WC predicts that stannite SnMnCu2S4 (-1.5% equibiaxial strain in (100)) has a magnetization M of 0.61 μ_B/atom. As measured, unstrained SnMnCu2S4 (I-42m) has a saturation moment per atom of 0.5875 μB (in a saturating field, 1.4 K, vibrating-sample magnetometry).
MACE-MPA-0 (machine-learned potential) gives ordered Al1.5Ga0.5O3 [R-3] (R-3 site ordering, fraction of unlike pairs = 50%) an average volume per atom of 9.0 Å³ per atom.
GGA-PBEsol gives In8IrLa2 [P4/mmm] a D(E) averaged from about 0.4 eV below to about 0.4 eV above E_F of 0.400 states/eV per atom.
optB88-vdW gives SnGeSeTe [Pmn21] (+2% axial strain in the [001] direction) an average volume per atom of 30.4 Å³ per atom.
GGA-PBE gives MgKP [P4/nmm] (-4.5% equibiaxial strain in (110)) (remark: without LO-TO splitting) a highest-frequency Γ mode without LO–TO splitting of 347 1/cm.
optB88-vdW predicts that ordered WS1.5Se0.5 [P3m1] has an E_f of -0.91 eV per atom.
TPSS predicts that PbSiGe2 [P3m1] (at 6 GPa) has a total DOS at the Fermi energy of 0.209 states/eV per atom and a Fermi velocity averaged over the Fermi surface of 4.712 10⁵ m/s.
WC gives VZn3 [Pm-3m] (remark: without LO-TO splitting) a highest-frequency Γ mode without LO–TO splitting of 300 1/cm.
GGA-PBEsol gives NbZrSrKO6 [P4/nmm] (+1.5% equibiaxial strain in (001)) an energy relative to the unstrained structure of 7.136 meV per atom and a mean in-plane stress (negative in compression) of 5.710 GPa.
GGA-PBE gives TaAlO4 [I-4m2] (-1% equibiaxial strain in (001)) an out-of-plane strain ε_⊥ for the (001) orientation of 1.159 %.
DFT-LDA predicts that Al3As2Sb [P3m1] (+0.5% biaxial strain in the (0001) plane) has an electron effective mass m* of 0.19 m0.
MACE-MPA-0 (machine-learned potential) gives SnMgO2 [P4/nmm] (remark: doubtful: it relaxed to a cell whose proportions differ from the given one's by over 8%) an average volume per atom of 15.9 Å³ per atom.
PBE+D3(BJ) predicts that ordered InSe0.5S0.5 [P-6m2] (-1.6% equibiaxial strain in (0001)) has a length of lattice vector a of 3.881 Å, a lattice constant c of 16.59 Å, a crystal density of 5.227 g/cm^3, a ⟨d_NN⟩ of 2.578 Å, a smallest first-neighbour distance of indium of 2.532 Å and a longest In bond length in the first coordination shell of 2.787 Å.
PET-MAD-S 1.6 (machine-learned potential) gives L12 ZnPt3 an average volume per atom of 14.8 Å³ per atom. Measurements on ZnPt3 (Pm-3m) find a volume of 14.75 Å³/atom (diffraction).
GGA-PBEsol gives HgNaP [P63mc] a bulk elastic modulus of 33 GPa.
GGA-PBE predicts that ordered NiSi0.25Ge0.75 [Pm] (+1% equibiaxial strain in (001)) has a D(E) averaged from about 0.2 eV below to about 0.2 eV above E_F of 0.307 states/eV per atom, an energy relative to the unstrained structure of 1.841 meV per atom and a mean in-plane stress (negative in compression) of 2.167 GPa.